Relaxed structures from a DFT study of Fe on Zr's site in ZrO2 (P42/nmc)

They can include metastable forms and reference structures, such as a clean host or a free molecule. Learned potentials proposed many of the starting structures, and made any amorphous part.

A periodic cell (FeO40Zr19, charge -2, atomic moments summing to 3.9 μB), relaxed in r2SCAN with forces of up to 0.16 eV/Å left:
60
Lattice="3.6008 7.2017 -5.2272 3.6008 7.2017 5.2272 7.2017 -3.6008 -5.2272" pbc="T T T"
O 9.907 2.699 -8.126
O 8.123 4.493 -7.564
Zr 9.991 4.516 -6.556
Zr 6.354 4.498 -6.516
O 6.359 2.703 -5.535
O 9.851 2.694 -5.535
O 6.314 6.314 -5.511
O 9.874 6.334 -5.546
O 13.506 9.869 -5.505
O 8.097 8.121 -4.963
O 8.121 0.881 -4.927
O 4.516 4.487 -4.938
O 8.086 4.516 -4.927
O 11.682 8.1 -4.942
Zr 8.115 -0.93 -3.921
Zr 4.476 2.687 -3.924
Zr 8.103 2.698 -3.921
Zr 4.512 6.299 -3.904
Zr 8.092 6.325 -3.918
Zr 11.702 6.288 -3.944
Zr 8.093 9.899 -3.904
Zr 11.704 9.899 -3.917
O 6.316 -0.904 -2.912
O 2.679 2.677 -2.882
O 6.288 2.694 -2.913
O 9.92 2.706 -2.914
O 6.3 6.091 -2.948
O 9.893 6.303 -2.913
O 9.9 9.902 -2.898
O 6.304 10.109 -2.948
O 4.55 8.1 -2.372
O 8.059 8.101 -2.371
O 4.498 0.911 -2.335
O 8.093 0.953 -2.307
O 4.457 4.466 -2.305
O 8.117 4.451 -2.308
O 11.685 8.11 -2.336
O 8.149 11.736 -2.305
Zr 2.704 0.899 -1.318
Zr 6.304 0.95 -1.313
Zr 9.905 4.448 -1.313
Zr 2.652 4.501 -1.289
Zr 6.284 4.58 -1.305
Fe 6.304 8.101 -1.29
Zr 9.818 8.083 -1.329
Zr 6.324 11.621 -1.304
O 2.695 2.685 -0.283
O 6.304 2.73 -0.277
O 9.937 6.265 -0.319
O 6.312 6.332 -0.244
O 6.298 9.867 -0.243
O 0.908 0.877 0.262
O 4.489 4.511 0.289
O 8.124 4.499 0.284
O 4.31 8.099 0.323
O 8.298 8.101 0.324
Zr 4.53 6.311 1.302
Zr 8.107 6.309 1.283
O 6.326 6.323 2.344
O 4.51 8.091 2.892

A periodic cell (FeO40Zr19, atomic moments summing to 3.9 μB), relaxed in r2SCAN with forces of up to 0.26 eV/Å left:
60
Lattice="3.6008 7.2017 -5.2272 3.6008 7.2017 5.2272 7.2017 -3.6008 -5.2272" pbc="T T T"
O 9.933 2.78 -8.089
O 8.122 4.496 -7.562
Zr 10.077 4.493 -6.571
Zr 6.366 4.47 -6.512
O 6.29 6.305 -5.573
O 6.235 2.687 -5.476
O 9.973 2.711 -5.476
O 9.933 6.267 -5.453
O 13.456 9.938 -5.473
O 8.134 0.927 -4.954
O 4.394 4.496 -4.981
O 8.073 4.471 -4.953
O 8.104 8.083 -4.926
O 11.781 8.067 -4.939
Zr 8.173 -0.868 -3.924
Zr 4.507 2.728 -3.922
Zr 8.104 2.698 -3.886
Zr 4.5 6.301 -3.942
Zr 8.035 6.264 -3.922
Zr 11.61 6.313 -3.87
Zr 8.106 9.9 -3.943
Zr 11.705 9.9 -3.923
O 2.67 2.573 -2.994
O 6.263 5.918 -3.043
O 6.344 10.282 -3.043
O 9.916 2.623 -2.874
O 6.292 2.775 -2.875
O 9.875 9.819 -2.862
O 6.388 -1.016 -2.844
O 9.821 6.414 -2.844
O 4.581 0.874 -2.321
O 8.047 0.949 -2.325
O 4.397 4.398 -2.344
O 8.163 4.454 -2.327
O 4.753 8.1 -2.272
O 7.855 8.1 -2.271
O 11.687 8.105 -2.336
O 8.21 11.804 -2.345
Zr 2.705 0.899 -1.394
Zr 6.268 4.473 -1.386
Zr 6.341 11.729 -1.385
Zr 2.641 4.529 -1.285
Zr 9.732 8.108 -1.344
Zr 6.325 0.877 -1.236
Zr 9.884 4.521 -1.236
Fe 6.304 8.1 -0.965
O 6.254 6.38 -0.466
O 6.353 9.819 -0.467
O 2.718 2.694 -0.346
O 6.354 2.662 -0.246
O 9.877 6.333 -0.225
O 4.61 4.502 0.246
O 0.902 0.915 0.301
O 8.027 4.532 0.287
O 4.54 8.119 0.298
O 8.065 8.081 0.298
Zr 4.499 6.27 1.305
Zr 8.2 6.285 1.358
O 6.337 6.426 2.233
O 4.428 8.127 2.907

A periodic cell (FeO40Zr19, charge +2, atomic moments summing to 1.8 μB), relaxed in r2SCAN with forces of up to 0.24 eV/Å left:
60
Lattice="3.6008 7.2017 -5.2272 3.6008 7.2017 5.2272 7.2017 -3.6008 -5.2272" pbc="T T T"
O 10.013 2.862 -8.046
O 10.033 6.047 -8.015
O 8.054 4.408 -7.644
Zr 6.313 4.447 -6.6
Zr 9.877 4.483 -6.421
O 6.282 6.219 -5.582
O 9.882 2.612 -5.419
O 6.327 2.786 -5.42
O 9.814 6.373 -5.422
O 13.414 9.949 -5.426
O 8.005 0.911 -5.037
O 8.202 4.486 -5.037
O 11.863 7.993 -5.022
O 7.964 8.145 -4.835
Zr 8.159 -0.871 -3.974
Zr 4.489 6.151 -4.004
Zr 8.048 6.268 -3.973
Zr 8.117 10.049 -4.006
Zr 4.532 2.645 -3.874
Zr 8.102 2.698 -3.919
Zr 11.705 9.9 -3.922
Zr 11.553 6.313 -3.839
O 2.657 2.552 -3.013
O 6.266 5.936 -3.024
O 6.339 10.269 -3.029
O 9.892 2.601 -2.807
O 6.313 2.796 -2.808
O 9.777 6.548 -2.787
O 9.796 9.738 -2.82
O 8.015 0.926 -2.421
O 4.426 4.407 -2.421
O 8.191 4.475 -2.422
O 11.755 8.192 -2.418
O 8.18 11.796 -2.42
O 4.588 0.87 -2.266
O 4.896 8.133 -2.212
O 7.718 8.076 -2.21
Zr 6.319 4.472 -1.425
Zr 2.692 4.552 -1.372
Zr 6.287 11.728 -1.423
Zr 2.704 0.899 -1.313
Fe 6.306 8.1 -1.295
Zr 6.355 0.908 -1.242
Zr 9.851 4.49 -1.242
Zr 9.929 8.118 -1.194
O 2.727 2.78 -0.357
O 6.278 6.667 -0.409
O 6.34 9.534 -0.413
O 6.397 2.651 -0.199
O 9.995 6.226 -0.195
O 4.749 4.623 0.17
O 7.945 4.604 0.205
O 7.858 11.579 0.171
O 1.042 0.853 0.391
O 4.157 8.137 0.397
O 8.454 8.063 0.4
Zr 8.255 6.285 1.388
Zr 4.472 6.353 1.355
O 6.348 6.444 2.216
O 4.419 8.126 2.962

A periodic cell (FeO40Zr19, charge +2, atomic moments summing to 3.7 μB), relaxed in r2SCAN with forces of up to 0.25 eV/Å left:
60
Lattice="3.6008 7.2017 -5.2272 3.6008 7.2017 5.2272 7.2017 -3.6008 -5.2272" pbc="T T T"
O 9.974 2.857 -8.077
O 10.086 6.049 -8.017
O 8.079 4.483 -7.591
Zr 6.267 4.466 -6.553
Zr 9.899 4.471 -6.494
O 6.297 6.29 -5.608
O 6.155 2.692 -5.472
O 10.011 2.695 -5.455
O 13.413 9.972 -5.471
O 9.937 6.266 -5.408
O 8.061 0.983 -5.06
O 4.388 4.535 -5.044
O 8.16 4.451 -5.039
O 11.802 8.059 -4.989
O 8.066 8.095 -4.868
Zr 8.152 -0.774 -4.015
Zr 8.065 6.24 -3.952
Zr 4.526 6.278 -3.96
Zr 11.709 9.904 -3.953
Zr 8.107 2.714 -3.87
Zr 4.47 2.772 -3.946
Zr 11.635 6.326 -3.856
Zr 8.062 9.951 -3.946
O 6.304 5.856 -3.11
O 6.275 10.2 -3.003
O 2.681 2.601 -2.939
O 9.919 2.616 -2.871
O 6.278 2.784 -2.889
O 9.843 9.793 -2.869
O 9.824 6.47 -2.809
O 8.018 0.963 -2.401
O 4.412 4.419 -2.419
O 8.198 4.444 -2.373
O 11.732 8.169 -2.394
O 8.152 11.746 -2.413
O 4.611 0.802 -2.313
O 4.997 7.963 -2.081
O 7.785 8.098 -2.109
Zr 2.714 0.907 -1.369
Zr 6.302 4.428 -1.426
Zr 6.289 11.74 -1.393
Zr 2.706 4.539 -1.33
Zr 9.883 8.137 -1.344
Zr 6.35 0.868 -1.219
Zr 9.882 4.555 -1.223
Fe 6.416 8.12 -0.886
O 6.111 6.391 -0.6
O 6.418 9.859 -0.426
O 6.381 2.646 -0.252
O 2.696 2.734 -0.333
O 9.849 6.376 -0.165
O 4.612 4.49 0.193
O 7.957 4.583 0.25
O 0.928 0.933 0.374
O 7.827 8.02 0.363
O 4.666 8.148 0.355
Zr 4.498 6.269 1.289
Zr 8.246 6.229 1.452
O 6.326 6.369 2.215
O 4.427 8.142 2.945

A periodic cell (FeO40Zr19, charge +4), relaxed in r2SCAN with forces of up to 0.43 eV/Å left:
60
Lattice="3.6008 7.2017 -5.2272 3.6008 7.2017 5.2272 7.2017 -3.6008 -5.2272" pbc="T T T"
O 9.901 2.803 -8.066
O 10.004 6.139 -7.968
O 8.017 4.463 -7.649
Zr 9.764 4.503 -6.57
Zr 6.278 4.461 -6.547
O 6.153 6.228 -5.561
O 13.459 10.006 -5.452
O 6.305 2.807 -5.36
O 10.203 2.835 -5.428
O 10.009 6.224 -5.288
O 8.168 4.503 -5.061
O 8.147 1.016 -5.013
O 11.929 8.006 -5.006
O 8.058 8.063 -4.913
Zr 8.18 -0.795 -3.969
Zr 4.414 6.229 -4.039
Zr 8.078 2.756 -3.871
Zr 8.15 6.273 -3.914
Zr 8.054 9.913 -3.926
Zr 11.681 9.921 -3.927
Zr 4.576 2.699 -3.803
Zr 11.603 6.51 -3.628
O 6.29 6.182 -2.987
O 2.719 2.647 -2.905
O 6.315 10.148 -2.858
O 9.892 2.612 -2.831
O 6.328 2.79 -2.764
O 9.799 9.755 -2.788
O 9.798 6.522 -2.673
O 8.011 0.937 -2.4
O 4.5 4.525 -2.403
O 8.169 4.511 -2.395
O 8.171 11.835 -2.436
O 4.595 0.863 -2.263
O 4.693 7.93 -2.335
O 7.813 8.006 -2.263
O 11.751 8.178 -2.335
Fe 6.222 7.55 -1.706
Zr 6.268 11.829 -1.431
Zr 2.679 0.898 -1.335
Zr 6.346 4.364 -1.315
Zr 2.781 4.595 -1.289
Zr 6.359 0.795 -1.207
Zr 9.892 4.597 -1.221
Zr 9.846 8.187 -1.169
O 6.248 6.404 -0.479
O 6.094 8.851 -0.507
O 2.721 2.754 -0.277
O 6.417 2.595 -0.18
O 9.968 6.341 -0.125
O 4.658 4.482 0.218
O 7.988 4.596 0.237
O 5.02 8.493 0.228
O 7.767 11.527 0.169
O 0.954 0.929 0.28
O 8.294 8.141 0.364
Zr 4.51 6.228 1.387
Zr 8.23 6.353 1.382
O 6.348 6.473 2.235
O 4.393 8.155 2.785

A periodic cell (FeO40Zr19, charge -4), relaxed in r2SCAN with forces of up to 0.19 eV/Å left:
60
Lattice="3.6008 7.2017 -5.2272 3.6008 7.2017 5.2272 7.2017 -3.6008 -5.2272" pbc="T T T"
O 9.895 2.279 -8.368
O 8.246 4.486 -7.685
Zr 6.358 4.509 -6.546
Zr 9.907 4.767 -6.428
O 9.61 2.774 -5.791
O 13.718 9.814 -5.701
O 6.51 2.701 -5.635
O 6.143 6.282 -5.523
O 9.723 6.554 -5.345
O 8.066 4.649 -5.001
O 11.749 8.146 -5.04
O 8.072 0.824 -4.941
O 4.589 4.352 -4.931
O 7.723 8.106 -4.782
Zr 8.149 2.734 -4.06
Zr 4.521 6.286 -4.012
Zr 11.688 6.303 -4.003
Zr 8.041 9.894 -3.894
Zr 11.648 9.866 -3.871
Zr 8.127 -0.977 -3.797
Zr 8.088 6.384 -3.763
Zr 4.421 2.627 -3.743
O 9.974 3.012 -3.202
O 6.368 2.663 -2.957
O 9.868 10.246 -2.986
O 6.244 6.085 -2.902
O 6.269 -0.698 -2.81
O 9.944 6.111 -2.841
O 2.577 2.749 -2.739
O 6.308 9.834 -2.705
O 4.241 7.94 -2.546
O 8.308 1.139 -2.424
O 8.364 8.134 -2.431
O 11.525 8.133 -2.393
O 8.084 4.468 -2.345
O 8.07 11.846 -2.322
O 4.489 4.313 -2.239
O 4.521 1.167 -2.103
Zr 6.52 0.974 -1.435
Zr 9.96 4.386 -1.443
Zr 2.612 4.523 -1.327
Zr 6.292 4.542 -1.313
Fe 5.308 8.924 -1.282
Zr 2.715 0.948 -1.197
Zr 9.852 7.993 -1.151
Zr 6.36 11.464 -1.166
O 6.18 2.66 -0.26
O 9.883 6.15 -0.23
O 2.659 2.758 -0.149
O 6.377 6.149 -0.081
O 6.399 9.777 0.008
O 0.939 0.92 0.219
O 8.199 4.332 0.173
O 4.369 8.081 0.202
O 4.325 4.576 0.313
O 8.409 8.056 0.503
Zr 8.139 6.139 1.188
Zr 4.705 6.304 1.365
O 6.48 6.319 2.439
O 4.618 8.019 2.832

A periodic cell (FeO40Zr19, charge -4, atomic moments summing to 2.2 μB), relaxed in r2SCAN with forces of up to 0.17 eV/Å left:
60
Lattice="3.6008 7.2017 -5.2272 3.6008 7.2017 5.2272 7.2017 -3.6008 -5.2272" pbc="T T T"
O 9.872 2.253 -8.348
O 8.232 4.491 -7.661
Zr 6.385 4.5 -6.54
Zr 9.905 4.739 -6.402
O 9.605 2.758 -5.766
O 13.681 9.811 -5.655
O 6.496 2.696 -5.627
O 6.202 6.266 -5.481
O 9.76 6.53 -5.354
O 8.087 4.63 -4.97
O 11.732 8.093 -5.023
O 8.081 0.833 -4.931
O 4.573 4.35 -4.946
O 7.795 8.115 -4.817
Zr 8.152 2.716 -4.032
Zr 4.498 6.253 -4.002
Zr 8.1 9.919 -3.956
Zr 11.664 6.287 -3.902
Zr 11.669 9.84 -3.903
Zr 8.13 -0.986 -3.84
Zr 4.424 2.634 -3.776
Zr 8.057 6.385 -3.774
O 9.964 2.956 -3.125
O 6.351 2.691 -2.972
O 9.893 10.184 -2.977
O 6.231 6.117 -2.885
O 6.393 10.04 -2.877
O 6.273 -0.705 -2.795
O 2.591 2.755 -2.792
O 9.906 6.117 -2.829
O 4.186 7.889 -2.548
O 8.259 1.163 -2.381
O 8.293 8.118 -2.407
O 11.519 8.085 -2.381
O 4.485 4.335 -2.257
O 8.07 4.479 -2.323
O 8.143 11.893 -2.302
O 4.523 1.186 -2.125
Fe 5.435 8.873 -1.476
Zr 6.481 0.978 -1.43
Zr 9.932 4.38 -1.414
Zr 2.607 4.512 -1.324
Zr 6.273 4.567 -1.316
Zr 2.726 0.913 -1.204
Zr 9.823 7.998 -1.165
Zr 6.367 11.482 -1.218
O 6.216 2.692 -0.278
O 2.662 2.737 -0.229
O 9.899 6.16 -0.223
O 6.382 6.158 -0.063
O 6.332 9.785 -0.046
O 0.966 0.879 0.228
O 8.223 4.345 0.203
O 4.341 4.59 0.297
O 4.274 8.06 0.329
O 8.393 8.061 0.489
Zr 8.15 6.149 1.206
Zr 4.699 6.322 1.386
O 6.491 6.378 2.456
O 4.597 8.059 2.875

A periodic cell (FeO40Zr19, charge -3, atomic moments summing to 1 μB), relaxed in r2SCAN with forces of up to 0.24 eV/Å left:
60
Lattice="3.6008 7.2017 -5.2272 3.6008 7.2017 5.2272 7.2017 -3.6008 -5.2272" pbc="T T T"
O 9.875 2.319 -8.328
O 8.212 4.503 -7.65
Zr 6.358 4.507 -6.54
Zr 9.88 4.715 -6.423
O 9.637 2.766 -5.74
O 13.693 9.817 -5.672
O 6.462 2.711 -5.584
O 6.179 6.282 -5.497
O 9.786 6.499 -5.379
O 8.077 4.628 -4.982
O 11.73 8.107 -5.015
O 8.082 0.85 -4.928
O 4.561 4.377 -4.934
O 7.82 8.115 -4.851
Zr 8.152 2.738 -4.015
Zr 4.508 6.268 -3.982
Zr 8.112 -0.969 -3.882
Zr 11.682 6.308 -3.884
Zr 8.062 9.887 -3.897
Zr 11.657 9.857 -3.897
Zr 4.451 2.637 -3.793
Zr 8.064 6.393 -3.787
O 9.98 2.962 -3.138
O 6.351 2.672 -2.94
O 6.252 6.111 -2.899
O 9.909 6.103 -2.851
O 9.888 10.168 -2.949
O 6.297 -0.72 -2.81
O 2.624 2.769 -2.784
O 6.298 9.853 -2.773
O 4.238 7.966 -2.532
O 8.261 1.102 -2.378
O 8.324 8.12 -2.446
O 11.54 8.071 -2.374
O 4.497 4.362 -2.26
O 8.081 4.447 -2.33
O 8.095 11.822 -2.323
O 4.514 1.135 -2.161
Zr 6.455 0.985 -1.411
Zr 9.945 4.402 -1.413
Zr 2.634 4.519 -1.32
Zr 6.291 4.55 -1.317
Fe 5.409 8.832 -1.338
Zr 2.721 0.92 -1.219
Zr 9.828 8.035 -1.173
Zr 6.366 11.526 -1.209
O 6.21 2.693 -0.251
O 2.64 2.733 -0.193
O 9.914 6.193 -0.235
O 6.379 6.132 -0.069
O 6.329 9.829 -0.065
O 0.927 0.894 0.213
O 8.249 4.36 0.212
O 4.404 8.098 0.205
O 4.315 4.562 0.314
O 8.369 8.065 0.463
Zr 8.133 6.17 1.21
Zr 4.693 6.314 1.338
O 6.447 6.34 2.442
O 4.603 8.082 2.83

A periodic cell (FeO40Zr19, charge -3, atomic moments summing to 3 μB), relaxed in r2SCAN with forces of up to 0.14 eV/Å left:
60
Lattice="3.6008 7.2017 -5.2272 3.6008 7.2017 5.2272 7.2017 -3.6008 -5.2272" pbc="T T T"
O 9.869 2.294 -8.325
O 8.217 4.499 -7.629
Zr 6.372 4.505 -6.529
Zr 9.918 4.704 -6.416
O 9.66 2.755 -5.72
O 6.465 2.706 -5.587
O 13.662 9.83 -5.638
O 6.227 6.293 -5.473
O 9.807 6.494 -5.392
O 8.089 4.618 -4.965
O 11.725 8.107 -5
O 8.096 0.861 -4.929
O 4.574 4.388 -4.947
O 7.891 8.137 -4.891
Zr 8.14 2.739 -4.001
Zr 4.5 6.265 -3.985
Zr 8.107 -0.928 -3.929
Zr 11.661 6.323 -3.872
Zr 8.083 9.91 -3.914
Zr 11.669 9.872 -3.906
Zr 4.452 2.652 -3.827
Zr 8.047 6.4 -3.811
O 9.954 2.897 -3.076
O 6.337 2.667 -2.949
O 6.252 6.127 -2.89
O 6.315 9.978 -2.883
O 9.895 10.125 -2.938
O 6.325 -0.751 -2.82
O 2.63 2.74 -2.825
O 9.885 6.134 -2.847
O 4.245 7.889 -2.535
O 8.212 1.081 -2.357
O 8.246 8.118 -2.43
O 11.546 8.058 -2.366
O 4.499 4.365 -2.268
O 8.072 4.448 -2.318
O 8.112 11.824 -2.307
O 4.508 1.077 -2.216
Zr 6.412 0.994 -1.395
Zr 9.925 4.416 -1.393
Zr 2.63 4.527 -1.337
Zr 6.284 4.591 -1.301
Fe 5.522 8.612 -1.342
Zr 2.719 0.921 -1.229
Zr 9.803 8.043 -1.214
Zr 6.346 11.547 -1.235
O 6.245 2.72 -0.265
O 2.647 2.732 -0.249
O 9.925 6.212 -0.247
O 6.365 6.195 -0.076
O 6.335 9.845 -0.111
O 0.939 0.899 0.239
O 8.233 4.403 0.236
O 4.356 4.564 0.301
O 4.315 8.081 0.345
O 8.37 8.075 0.437
Zr 8.134 6.21 1.24
Zr 4.665 6.306 1.374
O 6.436 6.325 2.45
O 4.58 8.074 2.886

A periodic cell (FeO40Zr19, charge -1, atomic moments summing to 4.8 μB), relaxed in r2SCAN:
60
Lattice="3.6008 7.2017 -5.2272 3.6008 7.2017 5.2272 7.2017 -3.6008 -5.2272" pbc="T T T"
O 9.928 2.758 -8.116
O 8.11 4.474 -7.579
Zr 6.353 4.499 -6.547
Zr 9.977 4.506 -6.53
O 6.321 2.738 -5.509
O 9.856 2.66 -5.514
O 6.294 6.287 -5.525
O 9.864 6.349 -5.522
O 13.467 9.897 -5.496
O 8.038 0.888 -4.952
O 4.412 4.477 -4.955
O 8.135 4.507 -4.954
O 11.748 8.081 -4.959
O 8.046 8.12 -4.93
Zr 8.115 -0.907 -3.928
Zr 4.514 2.689 -3.92
Zr 8.111 2.695 -3.925
Zr 4.519 6.271 -3.916
Zr 8.105 6.303 -3.926
Zr 11.691 6.294 -3.928
Zr 8.104 9.928 -3.914
Zr 11.713 9.897 -3.92
O 6.308 6.07 -2.963
O 6.306 10.134 -2.969
O 6.33 -0.984 -2.889
O 2.692 2.662 -2.918
O 6.302 2.747 -2.887
O 9.92 2.655 -2.892
O 9.89 6.387 -2.89
O 9.891 9.84 -2.885
O 11.71 8.129 -2.35
O 4.523 0.901 -2.322
O 8.07 0.935 -2.332
O 4.461 4.479 -2.326
O 8.151 4.475 -2.331
O 4.633 8.096 -2.295
O 7.981 8.107 -2.301
O 8.157 11.72 -2.325
Zr 2.715 0.9 -1.306
Zr 6.313 0.943 -1.298
Zr 2.673 4.501 -1.322
Zr 9.912 4.454 -1.299
Zr 6.31 4.571 -1.315
Fe 6.312 8.099 -1.312
Zr 9.841 8.094 -1.301
Zr 6.314 11.628 -1.318
O 2.69 2.714 -0.302
O 6.315 2.7 -0.264
O 9.915 6.248 -0.293
O 6.302 6.426 -0.316
O 6.286 9.774 -0.321
O 0.931 0.879 0.302
O 4.571 4.524 0.268
O 8.03 4.514 0.271
O 8.328 8.098 0.345
O 4.259 8.1 0.353
Zr 4.515 6.307 1.308
Zr 8.135 6.304 1.297
O 6.326 6.335 2.314
O 4.498 8.103 2.912

A periodic cell (FeO40Zr19, charge +1, atomic moments summing to 2.9 μB), relaxed in r2SCAN with forces of up to 0.12 eV/Å left:
60
Lattice="3.6008 7.2017 -5.2272 3.6008 7.2017 5.2272 7.2017 -3.6008 -5.2272" pbc="T T T"
O 9.962 2.842 -8.087
O 8.091 4.481 -7.577
Zr 6.326 4.469 -6.528
Zr 10.002 4.489 -6.535
O 6.304 6.291 -5.58
O 6.21 2.694 -5.471
O 9.998 2.703 -5.471
O 13.456 9.933 -5.472
O 9.953 6.264 -5.431
O 8.062 0.94 -5.002
O 4.407 4.5 -5.033
O 8.143 4.456 -5.002
O 11.782 8.074 -4.954
O 8.09 8.087 -4.87
Zr 4.508 6.255 -3.963
Zr 8.098 9.944 -3.964
Zr 8.171 -0.838 -3.944
Zr 4.485 2.735 -3.941
Zr 8.104 2.698 -3.874
Zr 8.038 6.233 -3.945
Zr 11.613 6.341 -3.851
Zr 11.705 9.9 -3.926
O 6.274 5.893 -3.065
O 6.333 10.306 -3.064
O 2.676 2.576 -2.981
O 9.925 2.617 -2.884
O 6.283 2.78 -2.884
O 9.846 9.757 -2.859
O 6.415 -1.095 -2.832
O 9.794 6.493 -2.833
O 8.029 0.948 -2.353
O 4.395 4.421 -2.399
O 8.181 4.453 -2.355
O 11.718 8.12 -2.351
O 8.213 11.781 -2.4
O 4.596 0.843 -2.309
O 4.896 8.121 -2.141
O 7.712 8.083 -2.138
Zr 2.705 0.899 -1.39
Zr 6.277 4.477 -1.408
Zr 6.333 11.725 -1.408
Zr 2.681 4.53 -1.3
Zr 9.809 8.111 -1.308
Zr 6.335 0.884 -1.218
Zr 9.874 4.515 -1.218
Fe 6.303 8.101 -0.954
O 6.222 6.357 -0.472
O 6.382 9.843 -0.471
O 2.704 2.707 -0.352
O 6.354 2.668 -0.244
O 9.856 6.335 -0.203
O 4.597 4.499 0.194
O 8.023 4.526 0.273
O 4.656 8.137 0.311
O 7.946 8.063 0.314
O 0.915 0.911 0.357
Zr 4.522 6.264 1.285
Zr 8.198 6.258 1.377
O 6.331 6.423 2.246
O 4.412 8.157 2.92

A periodic cell (FeO40Zr19, charge +3, atomic moments summing to 1 μB), relaxed in r2SCAN with forces of up to 0.24 eV/Å left:
60
Lattice="3.6008 7.2017 -5.2272 3.6008 7.2017 5.2272 7.2017 -3.6008 -5.2272" pbc="T T T"
O 9.894 2.772 -8.085
O 10.019 6.159 -7.994
O 8.064 4.471 -7.624
Zr 6.308 4.478 -6.566
Zr 9.825 4.525 -6.545
O 6.185 6.225 -5.539
O 13.476 9.997 -5.461
O 6.329 2.813 -5.395
O 10.143 2.798 -5.448
O 9.955 6.287 -5.336
O 8.137 1 -5.009
O 8.196 4.514 -5.034
O 11.921 8.021 -5.004
O 8.034 8.09 -4.887
Zr 8.184 -0.805 -3.969
Zr 4.427 6.231 -4.01
Zr 8.091 2.754 -3.885
Zr 8.134 6.289 -3.923
Zr 8.062 9.937 -3.923
Zr 11.684 9.914 -3.929
Zr 4.569 2.68 -3.824
Zr 11.605 6.467 -3.695
O 6.302 6.181 -2.956
O 2.71 2.634 -2.926
O 9.916 2.618 -2.856
O 6.322 10.145 -2.865
O 6.325 2.798 -2.792
O 9.82 9.772 -2.808
O 9.812 6.5 -2.716
O 8.026 0.957 -2.398
O 4.493 4.519 -2.398
O 8.173 4.501 -2.386
O 8.185 11.833 -2.428
O 4.585 0.871 -2.257
O 4.65 7.895 -2.331
O 11.743 8.154 -2.344
O 7.842 8.037 -2.213
Fe 6.216 7.602 -1.671
Zr 6.287 11.829 -1.44
Zr 2.681 0.9 -1.318
Zr 6.341 4.396 -1.329
Zr 2.753 4.587 -1.309
Zr 6.352 0.834 -1.229
Zr 9.895 4.581 -1.235
Zr 9.849 8.174 -1.186
O 6.251 6.403 -0.456
O 5.939 8.884 -0.428
O 2.72 2.761 -0.287
O 6.411 2.615 -0.199
O 9.988 6.317 -0.156
O 4.665 4.499 0.226
O 7.996 4.589 0.25
O 7.769 11.521 0.172
O 0.976 0.919 0.305
O 4.812 8.349 0.293
O 8.375 8.128 0.387
Zr 4.542 6.267 1.344
Zr 8.241 6.353 1.373
O 6.362 6.451 2.251
O 4.415 8.148 2.851

A periodic cell (FeO40Zr19, charge +3, atomic moments summing to 4.7 μB), relaxed in r2SCAN with forces of up to 0.26 eV/Å left:
60
Lattice="3.6008 7.2017 -5.2272 3.6008 7.2017 5.2272 7.2017 -3.6008 -5.2272" pbc="T T T"
O 9.858 2.733 -8.101
O 8.026 4.48 -7.66
Zr 6.295 4.443 -6.553
Zr 9.816 4.485 -6.645
O 10.251 2.831 -5.491
O 6.195 6.203 -5.518
O 13.507 9.989 -5.489
O 6.323 2.775 -5.374
O 10.039 6.198 -5.341
O 8.188 4.463 -5.068
O 8.229 0.981 -4.96
O 11.914 8.037 -4.977
O 8.11 8.014 -4.923
Zr 4.37 6.229 -4.023
Zr 8.177 6.2 -3.972
Zr 8.149 -0.857 -3.921
Zr 8.079 2.714 -3.865
Zr 8.041 9.826 -3.891
Zr 11.654 9.912 -3.93
Zr 4.586 2.706 -3.786
Zr 11.602 6.537 -3.62
O 6.307 6.318 -2.987
O 9.917 2.63 -2.871
O 2.725 2.758 -2.866
O 6.322 -0.972 -2.794
O 6.33 2.771 -2.763
O 9.836 9.806 -2.81
O 6.301 10.104 -2.829
O 9.793 6.47 -2.718
O 8.028 0.943 -2.364
O 8.137 4.53 -2.403
O 4.544 4.579 -2.401
O 8.178 11.816 -2.441
O 4.541 0.925 -2.267
O 4.565 8.025 -2.336
O 7.936 8.144 -2.258
O 11.702 8.154 -2.285
Fe 6.257 7.636 -1.78
Zr 6.29 11.84 -1.444
Zr 2.652 0.873 -1.313
Zr 6.339 4.424 -1.258
Zr 2.774 4.532 -1.279
Zr 9.896 4.592 -1.256
Zr 6.32 0.81 -1.237
Zr 9.792 8.173 -1.207
O 6.246 6.33 -0.37
O 6.019 8.986 -0.401
O 6.394 2.61 -0.189
O 2.725 2.69 -0.249
O 9.963 6.348 -0.169
O 4.579 4.409 0.226
O 8.059 4.541 0.234
O 7.785 11.528 0.168
O 0.932 0.907 0.265
O 8.26 8.161 0.366
O 5.069 8.465 0.372
Zr 4.561 6.181 1.283
Zr 8.139 6.352 1.305
O 6.33 6.459 2.296
O 4.426 8.192 2.814
